Compound & Symmetry & Method & Remark & Result & experiment \\
\hline
Sc8Sn4O11F10 & P1 & r2SCAN+rVV10 & - & cell volume per atom 13 Å³ per atom & - \\
Li3PO4 & P6_3mc & r2SCAN+rVV10 & - & ΔHf -2.6 eV per atom & Li3PO4 (phase not stated): formation enthalpy -2095.8 kJ/mol (298.15 K) \\
MgAl2S4 & I-4 & r2SCAN meta-GGA & - & cell volume per atom 22 Å³ per atom & MgAl2S4 (Pnma): volume 19.10 Å³/atom (diffraction) \\
Te–Al in 4 µm of silicon, doped to 1e15 cm⁻³ & - & VASP (PBE, full mesh) & - & first defect level above the valence band maximum 0.866 eV; E_CBM − E(last level) 0.288 eV; log₁₀ of the current density under dark conditions -19.9 A/cm² & - \\
(211) LiZn4Po5 surface & I-4 & r2SCAN+rVV10 & - & surface formation energy 0.3 J/m2 & - \\
(10-10) La3CuBeS6 surface & P6_3 & r2SCAN meta-GGA & - & surface formation energy 0.6 J/m2 & - \\
KLiNb2O4 & P-3m1 & r2SCAN meta-GGA & - & magnetic moment 0.0 μB per atom & - \\
Zn2GeS4 & I-4 & HSE06 hybrid DFT & - & calculated VBM–CBM gap 3.1 eV & - \\
10^17 cm⁻³ P-doped ZnTe from growth at 700 °C and anion share 0.5 & - & VASP (PBEsol) & in holes, at the solubility limit & log10 of the doping limit in cm⁻³ 19.68 & - \\
rock-salt ScC & Fm-3m & r2SCAN+rVV10 & - & magnetic moment 0.0 μB per atom & - \\
(011) CaSb2 surface & P2_1/m & DFT (PBE) & - & surface formation energy 0.4 J/m2 & - \\
H3CO–Si–S–Si–OH dimers at +0.5% strain & - & VASP (PBE, initial state) & - & O 1s CLS 0.30 eV & - \\